SnCa₂O₄ (Pbam, orthorhombic), Mo_Ca defect, 1 in 8 | optB86b-vdW+U (remark: doubtful: the moment doesn't fit the electron count, so bands are partly filled on this k-mesh) | net spin moment of the cell: 2.94 μB | largest spin moment on one atom: 2.681 μB
In₂PdHf (P4/mmm, tetragonal), In_Pd[0] defect, 32-atom cell | r2SCAN meta-GGA | density of states within about 0.4 eV of the Fermi level: 0.361 states/eV per atom
TiZr₂N₂ (C2/m, monoclinic), V_Zr[0] defect (4-fold site), 30-atom cell, from the pure elements | DFT (PBEsol) | formation energy: 4.13 eV
ordered Ge₀.₃₁₂₅Si₀.₆₈₇₅ (Cm, monoclinic), V_Ge[0] defect (site 2 of 5), 32-atom cell | TASK | theoretical gap between filled and empty levels: 0.000 eV
keithconnite (Pd₂₀Te₇), Cu_Pd defect (site 3 of 4), 1 in 20 | DFT (PBEsol) | substitution energy: 0.53 eV
Ni3InN (Pm-3m), P substituting for N, 25% P | r2SCAN meta-GGA | lattice constant a: 3.918 Å | mean distance from the doped site to its 6 nearest neighbours: 2.171 Å | change in volume per atom: 6.415 %
In₄N₂PSb (P1, triclinic) | DFT (PBEsol) | density of states within about 0.4 eV of the Fermi level: 0.225 states/eV per atom
FeWV₂ (Fm3̄m, cubic), (110)-oriented surface, 4.2 Å film | r²SCAN+rVV10 | theoretical band gap: 0.00 eV
Bi₂Fe (I4/mcm, tetragonal) | DFT (PBEsol) | volume: 22.2 Å³/atom
Fe₅MnGe₃ (P3̄1m, trigonal), Co_Mn defect (8-fold site), 1 in 4 | PBEsol+DMFT | largest lasting moment of a d shell in the paramagnet: 2.916 μB | largest instantaneous moment of a d shell: 3.206 μB
ordered InAs₀.₈Sb₀.₂ (Imm2, orthorhombic), (100)-oriented surface, 8.7 Å film | HISS+SOC | theoretical smallest direct gap: 1.587 eV
Al₃P₂Sb (P3m1, trigonal), S_P defect (site 1 of 2), 1 in 18 | DFT (PBEsol) (remark: doubtful) | substitution energy: 0.05 eV
PtCaGe (P2₁/c, monoclinic), (001)-oriented surface, 10.5 Å film | HSE06 hybrid DFT | density of states within about 0.2 eV of the Fermi level: 0.396 states/eV per atom
paramelaconite (Cu₄O₃) | HSEsol | density of states within about 0.4 eV of the Fermi level: 0.000 states/eV per atom | largest spin moment on one atom: 0.715 μB; vs experiment: ordered moment = 0.46 μB (for Cu, on Cu²⁺, the only magnetic site, by neutron diffraction, on a natural single crystal)
Ca₄Sr₃Ba₂ (C2/m, monoclinic) | HSE06 hybrid DFT (remark: doubtful: it includes the strain energy of another functional's geometry) | formation energy: 0.02 eV/atom
KLiNb2O6 (R3) | SevenNet-0 (machine-learned potential) | elastic Debye temperature: 324.7 K
BiHgAs (P3m1, trigonal), (112̄0)-oriented surface, 8.2 Å film | HSE06 hybrid DFT (remark: doubtful: this k-mesh is coarse for a metal) | electron affinity: 3.54 eV
ordered Zr₃Mo₀.₅W₀.₅N₆ (Cm, monoclinic) | SCAN+rVV10 (remark: doubtful: it includes the strain energy of another functional's geometry) | energy of mixing from Zr3WN6 and Zr3MoN6 in the Cmc21 structure: 0.060 meV/atom
ordered Mg₀.₇₅Hg₀.₂₅S (Cmmm, orthorhombic), N_S defect (next to 2 Hg and 4 Mg), 1 in 16 | optPBE-vdW | theoretical widest gap near the Fermi level: 1.176 eV | theoretical gap between filled and empty levels: 0.000 eV
Zn₃Rh₂IrZr₃ (P6̄2m, hexagonal) | optB88-vdW (remark: doubtful: it includes the strain energy of another functional's geometry) | formation energy: -0.65 eV/atom
Hf6PtSe2 (P-62m), (10-10) surface, 12.8 Å film | r2SCAN meta-GGA | mean distance to the nearest neighbour: 2.743 Å | distance between the film's outermost nuclei: 11.23 Å | shortest distance between two atoms: 2.606 Å
VSn3SSe7 (Pm), sheet, 2 layers | r²SCAN+D3(BJ) | ionization energy: 5.92 eV
Cu₆La₂Sr (P6/mmm, hexagonal) | DFT (PBEsol) | bulk modulus: 67 GPa
Be₇MgC₄ (P4̄3m, cubic) | SG4 | longitudinal speed of sound in a polycrystal: 12.34 km/s | transverse speed of sound in a polycrystal: 7.679 km/s | elastic Debye temperature: 1288 K